DFT results

CaWO₄ [P2/c] by DFT (PBEsol) (remark: without LO-TO splitting) → highest optical phonon frequency at Γ 891 cm⁻¹; vs experiment: CaWO4 (I41/a): highest zone-centre phonon 910 cm⁻¹ (spontaneous Raman)
L1₂-ordered Pt₃Ag, ε_[110] = +1%, uniaxial by r2SCAN meta-GGA (remark: without LO-TO splitting) → highest optical phonon frequency at Γ 198 cm⁻¹
CsCd2 [Imma] by PET-OMat-S (machine-learned potential) (remark: without LO-TO splitting) → highest optical phonon frequency at Γ 77 cm⁻¹
Hf₂TiSe₆ [P-3m1], at the lattice parameters of Hf₂TiS₆ by HSE06+D3(BJ) (remark: without LO-TO splitting) → highest optical phonon frequency at Γ 345 cm⁻¹
Cr₆S [P-31m] by HSE06 hybrid DFT (remark: without LO-TO splitting) → highest optical phonon frequency at Γ 513 cm⁻¹
RbLiCdO₂ [C2/m], (001) plane strained biaxially by +2% by r2SCAN meta-GGA (remark: without LO-TO splitting) → highest optical phonon frequency at Γ 492 cm⁻¹
Sc3Ru2In3 [P-62m] by PET-MAD-S 1.6 (machine-learned potential) (remark: without LO-TO splitting) → highest optical phonon frequency at Γ 225 cm⁻¹
Mo₂Ag₂Cu [I4mm], ε_[001] = +0.8%, uniaxial by DFT (PBEsol) (remark: without LO-TO splitting) → highest optical phonon frequency at Γ 225 cm⁻¹
K₂HgSiS₄ [I-42m] by r2SCAN meta-GGA (remark: without LO-TO splitting) → highest optical phonon frequency at Γ 520 cm⁻¹
Ti₃Si₄C₇ [R3m], (10-10) plane strained biaxially by -1% by DFT (PBEsol) (remark: without LO-TO splitting) → highest optical phonon frequency at Γ 863 cm⁻¹
MgAl₂GeO₆ [R3] by rigid-ion Morse (force field) (remark: without LO-TO splitting) → highest optical phonon frequency at Γ 886 cm⁻¹
Y4AgAl3 [Pmmm] by HSE06 hybrid DFT (remark: without LO-TO splitting) → highest optical phonon frequency at Γ 271 cm⁻¹